DFT results

According to GGA-PBEsol, B₃P₂As [P3m1, No. 156] has a static k value of 9.6.
According to GGA-PBEsol, nitratine (sodium nitrate) (+1.5% biaxial strain in the (0001) plane) has a static k value of 5.5. As measured, unstrained NaNO3 (R-3c) has a static permittivity of 6.85 (292 K, at 200 kHz).
According to GGA-PBEsol, InAl₃N₄ [P3m1, No. 156] has a static k value of 9.8.
According to r²SCAN, TlSe-type KInS₂ [I4/mcm, No. 140] (on the lattice of TlInS2) has a static k value of 8.6.
According to GGA-PBE, wurtzite ZnTe [P63mc] (remark: doubtful) has a static k value of 11.6. Experiment gives ZnTe (zincblende, F-43m) a static permittivity of 10.1 (single crystal, clamped).
According to GGA-PBE, KLuS2 [R-3m] has a static k value of 12.4.
At the GGA-PBE level, fluorite-type barium bromide shows a static k value of 8.6.
At the DFT-LDA level, AlB2N3 [P63mc] (-0.5% biaxial strain in the (0001) plane) shows a static k value of 8.7.
At the GGA-PBE level, titania [P3₁21, No. 152] shows a static k value of 8.5. Experiment gives TiO2 (tetragonal) a static permittivity of 100 (at 1 MHz).
According to DFT-LDA, zirconium germanate [I-4m2, No. 119] (+4.5% biaxial strain in the (110) plane) has a static k value of 12.6.
According to GGA-PBE, Al₄As₃Sb [Pmm2, No. 25] (remark: doubtful) has a static k value of 12.4.
At the GGA-PBEsol level, AlSb [F-43m] (-2.4% uniaxial strain along [110], other dimensions held) shows a static k value of 12.9. Measurements on unstrained AlSb (F-43m) find a static permittivity of 12.04.
At the GGA-PBEsol level, marcasite-type osmium diphosphide (+2% uniaxial strain along [100]) (remark: doubtful) shows a static k value of 30.6.
At the GGA-PBEsol level, K₂CaC₂O₆ [R-3m, No. 166] (+1.5% uniaxial strain along [1-100]) shows a static k value of 7.4.
At the GGA-PBE level, SnGeO4 [I-4] shows a static k value of 5.7.
At the GGA-PBEsol level, zircon-type hafnium orthosilicate (+1.5% shear strain between [110] and [001]) shows a static k value of 11.8. Experiment gives unstrained HfSiO4 (I41/amd) a static permittivity of 9.71 (powder, LCR meter at 1 MHz).
According to r²SCAN, CdZn₇S₈ [P3m1, No. 156] (+5.4% shear strain between [0001] and [1-100]) has a static k value of 8.7.
According to GGA-PBEsol, CsAgO [I4/mmm] (started as I4/m) has a static k value of 7.6.
At the GGA-PBEsol level, ceria (cerium dioxide) shows a static k value of 28.7. In the lab, CeO2 (Fm-3m) shows a static permittivity of 21.
According to GGA-PBE, AlF3 [Pm-3m] has a static k value of 4.9. When AlF3 (R-3c) is measured, the static permittivity is 6.
According to GGA-PBE, tetragonal BaTiO3 [P4mm] (-2.4% biaxial strain in the (001) plane) has a static k value of 66.7. Experiment gives unstrained BaTiO3 (P4mm) a static permittivity of 1200 (298 K).
According to GGA-PBEsol, lanthanum yttrium oxide [P3m1, No. 156] (+3% biaxial strain in the (0001) plane) has a static k value of 25.2. In experiments on LaYO3 (Pnma), the static permittivity is 29 (film, La2O3 and Y2O3 combined 1:1).
According to GGA-PBEsol, MgTe [P63mc] (+3% uniaxial strain along [11-20], other dimensions held) has a static k value of 8.2. As measured, unstrained MgTe (β, wurtzite, P63mc) has a static permittivity of 6.1.
According to GGA-PBEsol, CdZn₃S₃Se [R3m, No. 160] (-0.5% uniaxial strain along [0001]) has a static k value of 9.7.